crystal	space group	case	method	remark	result	lab value
InGaAl2Sb4	Amm2	-	DFT-LDA	doubtful: it includes the strain energy of another functional's geometry	formation energy -0.1 eV per atom	-
rhombohedral CuIr	R-3m	-	DFT-LDA	-	volume 13 Å³ per atom	-
MoCoNi2Al2	I4/mmm	-	SevenNet-l3i5 (machine-learned potential)	-	volume 12 Å³ per atom	-
cubic GeNiSn	F-43m	-	DFT-LDA	doubtful	density of states within about 0.4 eV of the Fermi level 0.344 states/eV per atom	-
tetragonal Cl4Cs2Yb	I4/mmm	-	SevenNet-0+D3(BJ) (machine-learned potential)	without LO-TO splitting	highest zone-center phonon 238 cm⁻¹	-
Cs2Pt3Se4	Fmmm	-	BEEF-vdW	-	volume 32 Å³ per atom	-
TaSi2	Cmcm	-	HSE12s+SOC	-	calculated band gap 0.0 eV	TaSi2 (P6222): band gap = 0 eV (a metal, no gap)
Zr2W2C3	Imm2	-	vdW-DF2	-	calculated band gap 0.0 eV	-
tetragonal Ag4Sc3Y	P4/mmm	-	SevenNet-0 (machine-learned potential)	-	elastic constant C44 18.72 GPa; Poisson's ratio (Hill average) 0.412; longitudinal speed of sound in a polycrystal 3.686 km/s; transverse speed of sound in a polycrystal 1.428 km/s; elastic Debye temperature 173.6 K	-
orthorhombic ordered In0.25Al0.75P0.5Sb0.5	Cmm2	-	PET-OMAD-S (machine-learned potential)	-	formation energy -0.2 eV per atom	-
tetragonal As2CuGa3Te2	P-4m2	-0.5% biaxial strain in the (110) plane	HISS	-	calculated smallest direct gap 1.320 eV; energy relative to the unstrained cell 0.420 meV/atom; mean in-plane stress, positive in tension -0.528 GPa	-
rhombohedral ordered Rb0.5K0.5Br	R-3m	-	BEEF-vdW	-	volume 42 Å³ per atom	-
tetragonal AgAl5Ti	P4/mmm	-	r2SCAN meta-GGA	-	formation energy -0.1 eV per atom	-
CaAg2Se2	P-3m1	-	vdW-DF-C09	-	formation energy -0.9 eV per atom	-
La4Al3GaO12	P-1	-	HSE06 hybrid DFT	-	density 6.744 g/cm³; mean distance to the nearest neighbour 2.009 Å; lattice constant a 5.372 Å; lattice constant b 5.394 Å; lattice constant c 7.633 Å; mean distance from the La site to its 8 nearest neighbours 2.601 Å	-
TaPd2Ni	P4/mmm	-3.6% biaxial strain in the (001) plane	EAM (force field)	doubtful: it relaxed to a cell whose proportions differ from the given one's by over 8%	volume 14 Å³ per atom	-
GaAl2Sb3	Pmn21	-	r2SCAN meta-GGA	without LO-TO splitting	highest zone-center phonon 334 cm⁻¹	-
monoclinic AsB2Ga4N4P	Cm	-	r2SCAN meta-GGA	-	lattice constant a 5.717 Å; lattice constant b 9.347 Å; lattice constant c 5.716 Å; density 5.388 g/cm³; mean distance to the nearest neighbour 1.797 Å; β of the conventional cell 111.1 °	-
rhombohedral lithium aluminium oxide (LiAlO2)	R-3m	on the lattice of LiRhO2	vdW-DF-C09	-	calculated band gap 4.0 eV	-
trigonal Cu2Mg2P4Sr3	P-3m1	-	r2SCAN meta-GGA	-	electron effective mass 0.63 electron masses	-
tetragonal CaCuGeSi2	I4mm	on the lattice of CaPtGeSi2	vdW-DF3-opt2	-	density of states within about 0.2 eV of the Fermi level 0.225 states/eV per atom	-
pyrite-type magnesium dioxide	-	-	HISS	-	lowest optical phonon at the zone centre (negative if imaginary) 232.6 cm⁻¹	-
orthorhombic ordered Si0.375Ge0.625	Pmm2	-	SevenNet-l3i5 (machine-learned potential)	without LO-TO splitting	highest zone-center phonon 454 cm⁻¹	-
monoclinic In3N4Ti	Pm	-	r2SCAN-L	-	density of states within about 0.2 eV of the Fermi level 0.423 states/eV per atom	-
monoclinic Ca2F8Sn	C2/m	-	r2SCAN meta-GGA	without LO-TO splitting	highest zone-center phonon 626 cm⁻¹	-
BN	F-43m	+1.2% uniaxial strain along [001]	optB88-vdW	-	volume 6 Å³ per atom	unstrained BN (F-43m): volume = 5.91 Å³/atom (diffraction)
orthorhombic Ge5Sn	Imm2	-	HSEsol	-	volume 24 Å³ per atom	-
rhombohedral cadmium carbodiimide (CdCN2)	R-3m	-	DD-r2SCANH	-	calculated band gap 4.3 eV	-
cubic Ag7Cu	Fm-3m	-	rev-vdW-DF2	-	volume 17 Å³ per atom	-
orthorhombic MoNb2Ta	Pmmm	-	HSE06 hybrid DFT	-	calculated band gap 0.0 eV	-
rhombohedral MgPb4S5	R-3m	-	r2SCAN meta-GGA	-	lattice constant a 4.102 Å; lattice constant c 51.10 Å; density 6.780 g/cm³; mean distance to the nearest neighbour 2.891 Å	-
hexagonal C2PSTa4	P-6m2	-	HSEsol	-	calculated band gap 0.0 eV	-